MACE-MPA-0 (machine-learned potential) run on cobalt monosilicide in #216 finished: volume = 16.9 Å³ per atom
PET-MAD-S 1.6 (machine-learned potential) run on bismuth monotelluride in #166, +0.75% (0001) biaxial strain (remark: doubtful: it relaxed to a cell whose proportions differ from the given one's by over 8%) finished: volume = 33.6 Å³ per atom [experiment: unstrained BiTe (P-3m1): volume = 33.94 Å³/atom (diffraction)]
PET-OMat-S (machine-learned potential) run on Ge3 Ni1 Pt3 Si1 in #6 finished: volume = 15.7 Å³ per atom
PBE+rVV10L run on WC-type NbN in P-6m2 finished: volume = 11.1 Å³ per atom [experiment: volume = 10.44 Å³/atom (diffraction)]
rev-vdW-DF2 run on Mo1 Te4 Ti1 in #187 finished: volume = 26.1 Å³ per atom
DFT-PBEsol run on CrWB2 in Amm2 finished: volume = 9.3 Å³ per atom
SevenNet-l3i5 (machine-learned potential) run on lanthanum titanium trioxide in #156 (remark: doubtful: it relaxed to a cell whose proportions differ from the given one's by over 8%) finished: volume = 13.9 Å³ per atom [experiment: LaTiO3 (Pm-3m): volume = 12.05 Å³/atom (diffraction)]
DFT-PBEsol run on PbSc2ZrO6 in I-42m finished: volume = 12.4 Å³ per atom